First-principles data

[HSE] SrAg₂Te₂(112̄0) surface (P3̄m1, No. 164), d_slab = 13.9 Å: calculated minimum direct band gap = 1.901 eV
[HSE] In3Al2P5 (Cm), (010) surface, 8.1 Å film: calculated minimum direct band gap = 2.348 eV; vs experimental value: In3Al2P5 (alloy, P63mc): band gap 2.23 eV (nanostructure, 300 K, photoluminescence)
[GGA-PBEsol] Ca₂MgO₃ (P3̄m1, No. 164): calculated minimum direct band gap = 4.374 eV
[HISS] Ga₂PBi(110) surface (I4̄2d, No. 122), d_slab = 10.4 Å: calculated minimum direct band gap = 1.439 eV
[HSE] γ-copper(I) iodide(110) surface (F4̄3m, No. 216), d_slab = 6.3 Å: calculated minimum direct band gap = 2.830 eV; vs experimental value: bulk CuI (F-43m): band gap 2.95 eV (298 K)
[DFT-LDA] BiSbSeTe₂ (R3̄m, No. 166), freestanding sheet, 2 layers thick: calculated minimum direct band gap = 0.505 eV
[r2SCAN+D3(BJ)] Al2B4N5P (R3), sheet, 2 layers: calculated minimum direct band gap = 1.339 eV
[HSE] MgAg₂TiS₄(100) surface (I4̄, No. 82), d_slab = 11.3 Å: calculated minimum direct band gap = 2.306 eV